{"compound": "Ba2Zn2As2O", "space_group": "I4/mmm", "method": "DFT-r2SCAN", "cell volume per atom [Å³/atom]": 23.4}
{"compound": "TeSe2", "space_group": "C2/m", "method": "r2SCAN+D3(BJ)", "cell volume per atom [Å³/atom]": 28.1}
{"compound": "rubidium cadmium yttrium bromide RbCdYBr6", "space_group": "P312", "method": "r2SCAN-L", "cell volume per atom [Å³/atom]": 37.0}
{"compound": "stannite-type Cu2ZnSiSe4", "method": "DFT-PBEsol", "cell volume per atom [Å³/atom]": 20.7}
{"compound": "intermetallic Ta2Mo3", "space_group": "I4/mmm", "method": "r2SCAN+D3(BJ)+SOC", "cell volume per atom [Å³/atom]": 16.2}
{"compound": "B4PAsSb2", "space_group": "Pmm2", "method": "DFT (LDA)", "cell volume per atom [Å³/atom]": 14.7}
{"compound": "Ag2HgGeSe4", "space_group": "I-4", "method": "DFT-HSE06", "cell volume per atom [Å³/atom]": 26.8}
{"compound": "intermetallic Mn3Pt", "space_group": "Pm-3m", "method": "SevenNet-l3i5 (machine-learned potential)", "cell volume per atom [Å³/atom]": 12.4}
{"compound": "Mg4TeO3", "space_group": "P6_3mc", "method": "DFT-r2SCAN", "cell volume per atom [Å³/atom]": 16.0}
{"compound": "scandium magnesium oxide Sc3MgO", "space_group": "Pm-3m", "method": "MS0", "cell volume per atom [Å³/atom]": 18.2}
{"compound": "ZrTe2", "space_group": "R-3m", "method": "r2SCAN+D3(BJ)", "cell volume per atom [Å³/atom]": 31.2}
{"compound": "barium magnesium platinum silicide BaMg2PtSi", "space_group": "I4mm", "method": "DFT-PBEsol", "cell volume per atom [Å³/atom]": 22.9}
{"compound": "cubic KZnF3", "experiment": "volume 13.29 Å³/atom (diffraction)", "method": "DFT (LDA)", "cell volume per atom [Å³/atom]": 12.5}
{"compound": "scandium gold gallium silicide Sc3AuGa3Si2", "space_group": "P-62m", "method": "WC", "cell volume per atom [Å³/atom]": 17.1}
{"compound": "cesium rubidium lanthanum oxide CsRbLa2O4", "space_group": "P-6m2", "method": "AM05", "cell volume per atom [Å³/atom]": 20.1}
{"compound": "Zr6CN5", "space_group": "P-31m", "method": "DFT (LDA)", "cell volume per atom [Å³/atom]": 11.8}
{"compound": "KAgZnSeS", "space_group": "P-1", "method": "PET-MAD-S 1.6 (machine-learned potential)", "cell volume per atom [Å³/atom]": 25.7}
{"compound": "intermetallic Fe5Ni", "space_group": "P4/mmm", "system": "[001] axis strained uniaxially by +1.5%", "method": "HISS", "remark": "not the ground state; doubtful: the cells may be in different spin or electronic states, so their differences needn't come from the stated change", "cell volume per atom [Å³/atom]": 12.7}
{"compound": "TiPt2Se5Te", "space_group": "Cm", "system": "at 3 GPa", "method": "rVV10", "cell volume per atom [Å³/atom]": 22.5}
{"compound": "Si", "space_group": "Ia-3", "experiment": "volume 18.26 Å³/atom (diffraction)", "method": "HISS", "cell volume per atom [Å³/atom]": 18.1}
{"compound": "thortveitite-type Sc2Si2O7", "system": "under 6 GPa pressure", "experiment": "Sc2Si2O7 (C2/m) at ambient pressure: volume 11.47 Å³/atom (diffraction)", "method": "DFT-r2SCAN", "cell volume per atom [Å³/atom]": 11.2}
{"compound": "GaAlAsSb", "space_group": "R3m", "system": "-1% (0001) biaxial strain", "method": "DFT-r2SCAN", "cell volume per atom [Å³/atom]": 25.7}
{"compound": "Te2AsPSe", "space_group": "C2/m", "method": "SCAN+rVV10", "cell volume per atom [Å³/atom]": 25.5}
{"compound": "scandium indium aluminum nitride Sc2In2AlN5", "space_group": "R-3m", "method": "optB88-vdW", "cell volume per atom [Å³/atom]": 11.6}
{"compound": "ZrGe2S2Se4", "space_group": "C2", "method": "r2SCAN+rVV10", "remark": "doubtful: it relaxed to a cell whose proportions differ from the given one's by over 8%", "cell volume per atom [Å³/atom]": 23.7}
{"compound": "ordered AlP0.8As0.2", "space_group": "I-4m2", "method": "DFT-PBEsol", "cell volume per atom [Å³/atom]": 20.9}
{"compound": "rocksalt InSe", "space_group": "Fm-3m", "method": "TPSS", "cell volume per atom [Å³/atom]": 25.6}
{"compound": "intermetallic LiTiPtGa", "space_group": "F-43m", "method": "MACE-MPA-0 (machine-learned potential)", "cell volume per atom [Å³/atom]": 14.5}
{"compound": "La6Sb3Se2S", "space_group": "C2/m", "method": "optB88-vdW", "cell volume per atom [Å³/atom]": 31.6}
{"compound": "Ba2SrMn2O8", "space_group": "R-3m", "method": "MACE-MPA-0 (machine-learned potential)", "cell volume per atom [Å³/atom]": 15.6}
{"compound": "Al3BN4", "space_group": "P-43m", "system": "under 1.5 GPa pressure", "method": "DFT-PBEsol", "cell volume per atom [Å³/atom]": 9.2}
{"compound": "niobium vanadium germanide NbV4Ge", "space_group": "Cmmm", "method": "DFT-HSE06", "cell volume per atom [Å³/atom]": 14.1}